DFT results

At the PW91 level, β-cristobalite SiO₂ (space group I4̄2d) shows a computed smallest direct gap of 5.768 eV. Measurements on SiO2 (P42/mnm) find an optical gap of 8.75 eV (single crystal, 290 K, optical absorption threshold). At the LDA level, Na2O (space group Pnma) shows a computed smallest direct gap of 1.668 eV. According to HSE06@PBE, AlGa₂InO₆ (space group R3) (-4.5% biaxial strain in the (0001) plane, other dimensions held) has a computed smallest direct gap of 5.378 eV. At the r2SCAN level, Cd₅MgS₆ (space group P31m) (+3% uniaxial strain along [0001], other dimensions held) shows a computed smallest direct gap of 1.821 eV. According to PBE, corundum-type Ta₂Mg₄O₉ has a computed smallest direct gap of 4.290 eV. At the HSE06 level, ordered InP₀.₅As₀.₅ (space group P4̄m2) (+4.5% uniaxial strain along [001]) shows a computed smallest direct gap of 0.711 eV. At the revTPSS level, SiAs2O7 (space group P63/m) shows a computed smallest direct gap of 3.400 eV. At the HSE06 level, MgSnO₂ (space group Imma) (+1% biaxial strain in the (001) plane) shows a computed smallest direct gap of 2.802 eV. According to PBE, double perovskite TaAlSr₂O₆ (space group Fm3̄m) has a computed smallest direct gap of 3.598 eV. According to HSE06@PBE, WSeTe (space group P3̄m1) has a computed smallest direct gap of 1.719 eV. At the PBE level, Al₄Cu₃LiO₈ (space group C2) shows a computed smallest direct gap of 1.361 eV. According to HSE06@PBE, Cd₂GeSiO₆ (space group R3) has a computed smallest direct gap of 3.441 eV.